Task: estimate the PBEsol+D3(BJ) result for monoclinic Cd2CaSrP3 [Cm, monoclinic] (remark: doubtful: it includes the strain energy of another functional's geometry).
Answer: ΔE_f -0.75 eV atom⁻¹

Task: estimate the r2SCAN+D3(BJ) result for trigonal SrZnO2 (strontium zinc oxide) [P3_121, trigonal].
Answer: ΔE_f -2.33 eV atom⁻¹

Q: What does PET-MAD-S 1.6 (machine-learned potential) give for tetragonal In2Pt9W [P4/mmm, tetragonal]?
A: The ΔE_f is -0.38 eV atom⁻¹.

Task: estimate the optPBE-vdW result for V3WRu2 [Cmmm] (remark: doubtful: it includes the strain energy of another functional's geometry).
Answer: ΔE_f -0.23 eV atom⁻¹

Q: What does HSE06 hybrid DFT give for monoclinic ReZrSe4 [C2/m, monoclinic] (remark: doubtful: it includes the strain energy of another functional's geometry)?
A: The ΔE_f is -0.82 eV atom⁻¹.

Task: estimate the HSE06 hybrid DFT result for tetragonal Ta2TiSi2 [P4/mbm, tetragonal] (remark: doubtful: it includes the strain energy of another functional's geometry).
Answer: ΔE_f -0.79 eV atom⁻¹

Q: What does r2SCAN+D3(BJ) give for monoclinic Ta2PtS2Se4 [C2/m, monoclinic]?
A: The ΔE_f is -0.87 eV atom⁻¹.

Task: estimate the r2SCAN+SOC result for orthorhombic In2Pd3Sb [Cmcm, orthorhombic] (remark: doubtful: it includes the strain energy of another functional's geometry).
Answer: ΔE_f -0.51 eV atom⁻¹

Task: estimate the r2SCAN+D3(BJ) result for rhombohedral WNb3S8 [R-3m, rhombohedral].
Answer: ΔE_f -1.09 eV atom⁻¹

Task: estimate the PBEsol+D3(BJ) result for monoclinic Ga3La [C2/m, monoclinic] (remark: doubtful: it includes the strain energy of another functional's geometry).
Answer: ΔE_f -0.64 eV atom⁻¹

Task: estimate the DFT (PBEsol) result for a sheet of HfTiSe2Te2 [Cm] (1 layer) (remark: doubtful: it includes the strain energy of another functional's geometry).
Answer: ΔE_f -0.97 eV atom⁻¹

Q: What does r2SCAN meta-GGA give for tetragonal Sc4O5 [I4/m, tetragonal]?
A: The ΔE_f is -3.50 eV atom⁻¹.

Q: What does r2SCAN meta-GGA give for tetragonal ordered Sc2Si0.5Ge0.5O5 [I-4m2, tetragonal]?
A: The ΔE_f is -3.31 eV atom⁻¹.

Q: What does DFT (PBEsol) give for orthorhombic HgLi2SiSe4 [Pmn2_1, orthorhombic]?
A: The ΔE_f is -0.71 eV atom⁻¹.

Q: What does MS1 give for monoclinic Cd2CaCs2S4 [C2/m, monoclinic] (remark: doubtful: it includes the strain energy of another functional's geometry)?
A: The ΔE_f is -1.25 eV atom⁻¹.

Task: estimate the SCAN+rVV10 result for monoclinic Si8Ge5CSn2 [Pm, monoclinic] (remark: doubtful: it includes the strain energy of another functional's geometry).
Answer: ΔE_f 0.24 eV atom⁻¹

Task: estimate the r2SCAN+D3(BJ) result for Mo3S2Se3Te [Cm].
Answer: ΔE_f -0.76 eV atom⁻¹

Task: estimate the rev-vdW-DF2 result for SnPtS2Te2 [P3m1] (remark: doubtful: it includes the strain energy of another functional's geometry).
Answer: ΔE_f -0.33 eV atom⁻¹

Q: What does r2SCAN-L give for tetragonal CoZr2 [I4/mcm, tetragonal] (remark: doubtful: it includes the strain energy of another functional's geometry)?
A: The ΔE_f is -0.22 eV atom⁻¹.
As measured, CoZr2 (I4/mcm) has a formation enthalpy of -79.3 kJ/mol, or -0.274 eV per atom (by direct synthesis calorimetry).

Q: What does HSE06 hybrid DFT give for trigonal Mg2BaP2O8 [P-3, trigonal]?
A: The ΔE_f is -2.85 eV atom⁻¹.

Task: estimate the HSE06 hybrid DFT result for Zr5TaRu8Ga2 [P2/m].
Answer: ΔE_f -0.87 eV atom⁻¹

Q: What does PET-MAD-S 1.6+D3(BJ) (machine-learned potential) give for BaLuCuS3 [Cmcm]?
A: The ΔE_f is -2.06 eV atom⁻¹.

Task: estimate the HSE06 hybrid DFT result for orthorhombic PtCs2I2Br2 [Pmm2, orthorhombic].
Answer: ΔE_f -1.30 eV atom⁻¹

Task: estimate the DFT (PBEsol) result for tetragonal InAu5Y4 [P4/mmm, tetragonal].
Answer: ΔE_f -0.77 eV atom⁻¹